Simulation summary

Calculations on the (001) facet of triclinic Sc₂Nb₂F₁₃ (space group P-1, no. 2) (alternate slab termination) with r2SCAN yield a γ_surf of 0.62 J m⁻².

With r2SCAN, we obtain for Rb2HfSi3O9 (space group P63/m) a shear elastic modulus of 49 GPa and an elastic modulus of 120 GPa.

Calculations on the (10-1) facet of monoclinic In₄Te₃Se (space group P2/c, no. 13) with r²SCAN+rVV10 yield a work function Φ of 4.43 eV.

Calculations on monoclinic Dy₁₀TiSi₉O₃₄ (space group Cm, no. 8) with r2SCAN yield a depth of the in-gap state of the self-trapped hole of 2.51 eV and a stabilisation energy of the self-trapped hole relative to the delocalised hole of 1.19 eV.

Calculations on rock-salt magnesium selenide (space group Fm-3m, no. 225) with r2SCAN yield a formation enthalpy of -1.46 eV per atom. In experiments on it, the formation enthalpy is -272.3 kJ/mol (rocksalt, 298 K).

Calculations on tetragonal CaGd₃Tb₄N₈ (space group I4/mmm, no. 139) with r2SCAN yield a shear elastic modulus of 103 GPa and an elastic modulus of 254 GPa.

Calculations on tetragonal Pb₄Fe₃O₈Cl (space group P4/mbm, no. 127) with r²SCAN+U yield a site magnetic moment (max.) of 3.92 μ_B, a saturation magnetisation μ_0M_s of 0.00 T and a magnetic energy difference ΔE = E_other − EFM (lowest-energy other order) of -245 meV per magnetic atom. Experiment gives Pb4Fe3O8Cl (P4/mmm) an ordered moment of 3.94 μB (for Fe, 10 K, neutron powder diffraction).

Calculations on Sr13YCu27PdO28 (space group P1) with B3LYP yield a calculated electronic band gap of 2.74 eV.

With r²SCAN+rVV10, we obtain for the (10-11) surface of Ru2ZnSn (space group P63/mmc) a work function Φ of 4.50 eV.

Calculations on tetragonal Ba₂HfO₄ (space group I4/mmm, no. 139) with PBEsol yield a shear elastic modulus of 62 GPa and an elastic modulus of 158 GPa.

With r2SCAN, we obtain for the (001) facet of monoclinic PtRuSbTe₃ (space group P2₁, no. 4) (slab: large) an adsorption energy of NH₃ calculated with the r²SCAN functional of -1.06 eV.

Calculations on cubic LiCo₄O₈ (space group F-43m, no. 216) with r2SCAN yield a volume of 9.5 Å³ per atom.

With r2SCAN, we obtain for Na2TiN2 (space group C2/c) a mass density of 2.77 g/cm3, a decomposition energy (negative if stable) of 16 meV/atom and an E_coh per atom of 4.19 eV per atom.

Calculations on the (110) facet of orthorhombic TiFeCo (space group Imma, no. 74) with r2SCAN yield a γ_surf of 2.60 J m⁻².

With r2SCAN, we obtain for rhombohedral La₂MgNiO₆ (space group R-3, no. 148) a volume of 11.4 Å³ per atom.

Calculations on orthorhombic Be₂PN₃ (space group Cmc2₁, no. 36) with r²SCAN+rVV10 yield a mass density of 3.24 g/cm3 and an E_coh per atom of 5.51 eV per atom.

Calculations on interstitial H in WMoSe2S2 (space group P-6m2) with a hydrogen-like model (on r²SCAN+rVV10's band mass) (remark: a hydrogen-like estimate) yield a donor level below the CBM of 0.07 eV and a deepest defect level measured from the nearest band edge of 0.07 eV.

Calculations on the (101) surface of RhAs (space group Pnma) with r²SCAN+rVV10 yield a work function Φ of 5.16 eV.

Calculations on SnI2 (space group P-3m1) with HSE06+D3 yield a magnetization M of 0.00 μB/atom.

With PBE0, we obtain for orthorhombic LiCuO₂ (space group Pnma, no. 62) a formation enthalpy of -1.07 eV per atom.

With HSE06, we obtain for rhombohedral nickel stannate (space group R-3, no. 148) a calculated min. direct gap of 3.53 eV, a mass density of 6.75 g/cm3 and a decomposition energy (negative if stable) of 48 meV/atom.

With PBEsol, we obtain for trigonal Ca₂CuAl₂Si₃ (space group P3m1, no. 156) a bulk modulus K of 64 GPa.

Calculations on NaCu15Ga16Te32 (space group P-4) with HSEsol yield a calculated electronic band gap of 1.41 eV.

With r²SCAN+rVV10, we obtain for the (100) facet of tetragonal LaAl₃Te₆ (space group P4/ncc, no. 130) a γ_surf of 0.31 J m⁻².